Calculated properties

Compound; Space group; Functional; Mean atomic volume [Å³/atom]; lab value
PtNa2Se2; Cmc2_1; r2SCAN+rVV10; 22; -
LiGaSi2N4; I-4; DFT (r2SCAN); 10; -
Sc2S3O11; Cc; DFT (r2SCAN); 14; -
chalcopyrite BeSiP2; -; hybrid DFT (HSE06); 17; -
ZnCu2O4; Fd-3m; r2SCAN+rVV10; 10; -
Rh3Nb; Pm-3m; DFT (r2SCAN); 14; volume = 14.43 Å³/atom (diffraction)
AlIrCoUSi; P4/nmm; DFT (r2SCAN); 16; -
La3SbO5H; R3m; r2SCAN+rVV10; 17; -